Simulation summary

| formula | symmetry | system | theory | remark | result | experimental value |
|---|---|---|---|---|---|---|
| monoclinic Li6S2HI | C2 | (001) in-plane biaxial strain of +1.5% | MACE-MPA-0 (machine-learned potential) | - | strain energy E_s 1.307 meV/atom; average in-plane normal stress (+ tensile, − compressive) 0.751 GPa | - |
| CuF2 | - | sheet, biaxial in-plane strain ε = -1.2% | RPBE+D3 | - | magnetization M 0.33 μB per atom | - |
| FePtNi | Imm2 | - | MACE-MPA-0 (machine-learned potential) | - | Hill shear modulus 86.58 GPa; Young's modulus E in the Hill approximation 229.0 GPa; ν_H 0.322; polycrystalline P-wave velocity 5.020 km/s; polycrystalline transverse sound velocity 2.571 km/s; θ_D from the mean sound velocity 363.9 K | - |
| trigonal BaMg2P2 | P-3m1 | (0001) in-plane biaxial strain of +2.25% | optB88-vdW | doubtful: the cell isn't fully relaxed | V/N 26.0 Å^3/atom | - |
| rhombohedral CdZn3SSe3 | R3m | - | PBEsol | - | computed energy band gap 1.03 eV | - |
| rhombohedral SiSn | R3m | (0001) in-plane biaxial strain of -1% | PBE | doubtful | strain energy E_s 2.091 meV/atom | - |
| hexagonal Rb5MnSi2 | P63/mmc | - | PBE | - | largest local spin magnetic moment μ_spin 3.790 μB | - |
| trigonal Zn2SeTe | P3m1 | - | Stillinger-Weber (force field) | - | Hill shear modulus 32.76 GPa; Young's modulus E in the Hill approximation 86.24 GPa; elastic constant C11 132.6 GPa; elastic constant C12 63.40 GPa; elastic constant C13 49.18 GPa; elastic constant C33 118.8 GPa | - |
| tetragonal Sr2CaCl6 | I4/mmm | - | PBE | without LO-TO splitting | highest phonon wavenumber at q = 0 (without LO–TO splitting) 269 cm^-1 | - |
| rhombohedral BePdF6 | R-3 | biaxially strained by -3.6% in the (0001) plane, cell otherwise fixed | PBE | - | directionally averaged hole effective mass (harmonic mean) 3.394 m₀; average in-plane normal stress (+ tensile, − compressive) -5.061 GPa | - |
| cubic SrTiO3 | Pm-3m | - | LDA | - | V/N 11.5 Å^3/atom | volume 11.85 Å³/atom (diffraction) |
| monoclinic TaNbO2S2 | Cm | - | PBE+D3(BJ) | - | average DOS within approximately ±0.2 eV of the Fermi level 0.428 states/eV per atom | - |